DFT results

## CrVO4-type vanadium(III) orthophosphate [Cmcm, orthorhombic], start: r²SCAN
G₀W₀@r²SCAN results
r2SCAN+G0W0 band gap: 2.76 eV
G0W0/r2SCAN lowest spin-allowed direct bandgap: 2.76 eV
CBM spin splitting (G0W0, r²SCAN starting point): 0.00 eV
valence band edge spin splitting (G0W0 on r2SCAN): 0.00 eV

## orthorhombic InYS3 [P212121, orthorhombic]
r2SCAN results
E_form: -1.54 eV/atom

## lakargiite (calcium zirconium trioxide)
r2SCAN results
lattice thermal conductivity along the most conductive direction at 300 K (BTE, r2SCAN): 4.65 W/mK
increase in κL from natural abundance to isotopically pure at 300 K in r2SCAN: 0.89 %

## orthorhombic Pd5Ce3Si [Imma, orthorhombic]
r2SCAN results
volume: 20.3 Å^3/atom
lab value: volume 20.23 Å³/atom (diffraction)

## hexagonal Zn5Dy [P6/mmm, hexagonal]
r2SCAN results
300 K resistivity of 8-nm-wide square nanowires from r2SCAN, corrected for spin-orbit interaction where applicable: 22.5 micro-ohm cm
Drude scattering time τ at 300 K: 9.8 fs
r2SCAN Ziman electron-phonon resistivity at 77 K, SOC-corrected where applicable: 3.46 micro-ohm cm
intraband plasma energy at the r2SCAN level: 5.32 eV
temperature coefficient of the phonon-limited resistivity at 300 K (r2SCAN, with any spin-orbit correction): 0.348 % per K
maximum-to-minimum directional resistivity ratio from r2SCAN with any spin-orbit coupling correction: 1.62

## tetragonal Nb2LaGe2 [I4/mmm, tetragonal]
PBEsol results
elastic shear modulus: 46 GPa
Young's modulus of elasticity: 122 GPa

## cubic magnesium orthogermanate [Fd-3m, cubic]
r2SCAN results
density ρ: 4.39 g/cm^3
E_hull (compound itself excluded from the hull): -20 meV per atom
cohesion energy: 5.22 eV/atom
lab value: density 4.38 g/cm³ (spinel)

## WNi6Al [P4/mmm], (001) surface, no spin
r2SCAN results
surface energy σ: 2.35 J m-2

## monoclinic PbSe3 [P21/m, monoclinic]
HSE06 results
theoretical minimum direct band gap: 1.08 eV

## tetragonal Zn2TeSe [P-4m2, tetragonal]
Boltzmann equation in r²SCAN+rVV10 results
fraction of the phonon thermal conductivity carried by interband tunneling at 300 K (r2SCAN BTE): 0.00 %
κph anisotropy ratio (max/min, 300 K, r2SCAN-BTE): 1.09
κ_lat along the lowest-conductivity axis (T = 300 K, BTE, r²SCAN): 12.33 W/mK
average phonon linewidth-to-frequency ratio at 300 K from the Boltzmann transport equation with r2SCAN: 1.10 %
Tr(κL)/3 at 300 K from DFT (r2SCAN) and the Boltzmann transport equation: 13.08 W/mK

## Al2GeO5 [Pnnm], (110) surface
r2SCAN results
ionization potential (IP): 7.88 eV

## rhombohedral TlSbO3 [R-3, rhombohedral], temperature: 300, carriers: holes, doping: 19
r2SCAN results
thermoelectric power factor (PF) anisotropy ratio, best/worst axis, with hole doping optimized for the best axis (AMSET, T = 300 K): 1.2
maximum p-type thermoelectric figure of merit at 300 K (assumed κL): 0.12
hole deformation potential: 3.5 eV
ε∞ (AMSET input): 4.2

## BaNb8O14 [Pbam]
Boltzmann equation in r²SCAN results
fraction of the phonon thermal conductivity carried by interband tunneling at 300 K (r2SCAN BTE): 6.85 %
lattice thermal conductivity anisotropy κ_max/κ_min at 300 K (r2SCAN): 1.46
lattice thermal conductivity along the least conductive direction at 300 K (r2SCAN): 5.38 W/mK
mean fractional phonon linewidth ⟨Γ/ω⟩ at T = 300 K from r²SCAN: 1.2 %
Tr(κL)/3 at 300 K from DFT (r2SCAN) and the Boltzmann transport equation: 6.52 W/mK

## monoclinic In2Cu2Se3S [C2, monoclinic]
r2SCAN results
E_form: -0.58 eV/atom

## xenotime-type holmium(III) arsenate
r²SCAN+rVV10 results
E_form: -2.71 eV/atom

## rhombohedral SnBi2Te4 [R-3m, rhombohedral], temperature: 600, bands: hse06, doping: 20
Boltzmann transport in two models of scattering (r²SCAN's bands fitted to HSE06's, with spin-orbit coupling) results
two-signed Seebeck coefficient at 600 K: -54 uV/K